ZnP2S3 in P-1
functional: an independent-particle absorption spectrum (r2SCAN+rVV10, shifted to HSE06's gap)
birefringence at a wavelength of 589 nm: 0.509
index of refraction at 589 nm: 2.72
calculated energy of the absorption threshold above the fundamental gap: 0.05 eV

Na2HfSb2 in P-3m1
functional: DFT (r2SCAN)
ΔE_f: -0.48 eV/atom

Pt2InS3 in P-3m1
functional: DFT (r2SCAN)
density: 8.53 g/cm³
E_coh: 4.30 eV/atom
density of states at the Fermi level: 0.257 per eV per atom

Zn2GaSbN4 in I-4
functional: DFT (r2SCAN)
ΔE_f: -0.15 eV/atom

BaTaNbO6 in Pmc21
functional: DFT (r2SCAN)
mean linear thermal expansion coefficient at 300 K within the full quasi-harmonic approximation (r2SCAN): 7.2 ×10⁻⁶ K⁻¹
magnitude of negative relative to positive mode contributions to the thermal expansion coefficient at 300 K (r2SCAN): 0.0 %

LaCo4Si3P9 in R3
functional: DFT (r2SCAN)
energy above the convex hull of competing phases: 27 meV/atom

ZnAl in P4/mmm
functional: r2SCAN, for the best-conducting or the mean polarisation
lowest plasmon excitation energy (polarization-averaged or polarized along the best-conducting direction): 14.54 eV

Ra2ZnTeO6 in Fm-3m
functional: hybrid DFT (HSE06)
calculated minimum direct band gap: 2.24 eV
calculated band gap with SOC: 2.23 eV

LaRePO in P4/nmm
functional: a learned potential, on a structure that the potential relaxed and DFT didn't
volume of the MLFF-optimized structure without DFT optimization: 17.28 Å3/atom
MLIP formation energy (MLIP-relaxed structure, no DFT relaxation): -1.937 eV/atom
machine-learned force field energy above the hull of competing phases (MLFF-optimised geometry, not optimised by DFT): 49 meV/atom

Y2ScMg2Ga in P4/mmm
functional: DFT (PBEsol)
average volume per atom: 23.6 Å3/atom

BiNiTe in P213
functional: DFT (PBEsol)
Allen–Dynes logarithmic average frequency: 11.6 meV
product λ⟨ω²⟩ of EPC constant and mean square phonon frequency: 60 meV²

AcGaO3 in Cm
functional: DFT (PBEsol)
ΔE_f: -2.52 eV/atom

CsRhPd2Sb2 in P-3m1
functional: DFT (PBEsol)
net spin moment: 0.00 μB per atom

L12 TiPt3 in Pm-3m
functional: DFT (r2SCAN)
average volume per atom: 15.2 Å3/atom
lab value: volume 14.80 Å³/atom (diffraction)

TaTc2Sb in Fm-3m
functional: DFT (r2SCAN)
net spin moment: 0.00 μB per atom

Li3Cu2SbO6 in C2/c
functional: DFT (r2SCAN)
ΔE_f: -1.57 eV/atom

K4OBr2 in I4/mmm
functional: DFT (r2SCAN)
net spin moment: 0.00 μB per atom

HfTiCl4 in P1
functional: r2SCAN+D4
largest atomic magnetic moment: 0.87 Bohr magnetons
J_s: 0.06 T

2H-CuAlO2
functional: hybrid DFT (HSE06)
calculated band gap E_g: 3.50 eV

YSb4Te3 in Pm-3m
functional: DFT (PBE)
calculated band gap E_g: 0.00 eV

Tl2Pd3S4 in Fmmm
functional: hybrid DFT (HSE06)
calculated minimum direct band gap: 1.56 eV

NaBiTeO6 in P312
functional: hybrid DFT (HSE06)
calculated band gap E_g: 2.93 eV

Ti2CSe in P63/mmc
functional: DFT (r2SCAN)
average volume per atom: 13.4 Å3/atom

K2NbO3Cl in Aem2
functional: DD-r2SCANH with spin-orbit coupling
DD-r2SCANH minimum direct gap minus fundamental gap: 0.47 eV

ThPtSn in F-43m
functional: DFT (r2SCAN)
density: 11.55 g/cm³
energy above the convex hull of competing phases: -110 meV/atom
E_coh: 6.14 eV/atom

Cs2BaSnTe4 in I-42m
functional: r2SCAN+rVV10
density: 5.04 g/cm³
energy above the convex hull of competing phases: 29 meV/atom
E_coh: 3.32 eV/atom

AlAsO3 in P-31m
functional: r2SCAN+D4
net spin moment: 0.00 μB per atom

SbF3 in C2/m
functional: r2SCAN+rVV10
ΔE_f: -2.44 eV/atom
lab value: SbF3 (orthorhombic, Ama2): formation enthalpy -915.5 kJ/mol (298 K)

Pt7Cu2AgAlO2 in R3m
functional: r2SCAN+rVV10
density: 15.93 g/cm³
energy above the convex hull of competing phases: 68 meV/atom
E_coh: 5.62 eV/atom
density of states at the Fermi level: 0.85 per eV per atom

BiInBr6 in R-3
functional: a fit to the RPA's screening (on r2SCAN's bands)
screening parameter μ: 1.17 Å⁻¹

Li2AlB2 in R-3m
functional: DFT (PBE)
density: 1.67 g/cm³
energy above the convex hull of competing phases: 111 meV/atom
E_coh: 3.94 eV/atom
density of states at the Fermi level: 0.26 per eV per atom

RbK3Te4 in P-6m2
functional: hybrid DFT (HSE06)
calculated band gap E_g: 1.00 eV